We ran DFT-LDA on L12 Pt3Sn (under an applied pressure of 9 GPa) and found that its density of states within about 0.2 eV of the Fermi energy is 0.288 states/eV per atom and its mean carrier speed at the Fermi energy is 3.300 10⁵ m/s.
When zinc-blende ZnS in F-43m (-2.4% uniaxial strain along [111], other dimensions held) is calculated with DFT (PBEsol), the mean nearest-neighbour distance is 2.293 Å, the minimum distance from S to its nearest neighbors is 2.293 Å and the distance from sulfur to the furthest atom in its first coordination sphere is 2.303 Å.
When AgAl in I41/amd is calculated with DFT (PBEsol) (remark: without LO-TO splitting), the highest-frequency Γ mode without LO–TO splitting is 268 cm^-1.
When antifluorite K2Te (under an applied pressure of 1.5 GPa) is calculated with DFT (PBEsol), the ν_VRH is 0.358, the longitudinal sound velocity v_l (polycrystalline) is 3.281 km s⁻¹, the v_t (polycrystal) is 1.545 km s⁻¹ and the Debye characteristic temperature from elastic data is 150.9 K.
When W2RuAl5 in P4/mmm is calculated with DFT (PBE), the calculated electronic band gap is 0.00 eV.
In the lab, CaCuO2 (P4/mmm) at ambient pressure shows a band gap of 1.5 eV. When infinite-layer CaCuO2 (under an applied pressure of 20 GPa) is calculated with PBE+D3, the calculated electronic band gap is 0.00 eV.
Measurements on MgAl2C2 (P-3m1) at ambient pressure find a volume of 11.49 Å³/atom (298 K, diffraction). We ran DFT (PBE) on T2-MgAl2C2 in P-3m1 (under an applied pressure of 2 GPa) and found that its mean atomic volume is 11.5 Å3/atom.
We ran DFT-LDA on GaN (-1.5% equibiaxial strain in (0001)) and found that its strain energy E_s is 7.138 meV per atom and its average of the two in-plane principal stresses (tension taken as positive) is -7.019 GPa.
As measured, GaAs (F-43m) has a band gap of 1.42 eV (zincblende, 298 K). When GaAs is calculated with GW (G0W0@PBE), the calculated minimum direct band gap is 1.338 eV.
When MgO (Fm-3m) is measured, the volume is 9.35 Å³/atom (300 K, diffraction). We ran PBE+D3 on MgO and found that its mean atomic volume is 9.5 Å3/atom.
When CaZn2As2 in P-3m1 is calculated with r2SCAN meta-GGA, the hole effective mass m_h* harmonically averaged over directions is 0.181 m₀.
Experiment gives PbTe (Fm-3m) at ambient pressure a band gap of 0.29 eV (bulk). When B1 PbTe (under an applied pressure of 3 GPa) is calculated with HSE06 hybrid DFT, the calculated electronic band gap is 0.93 eV.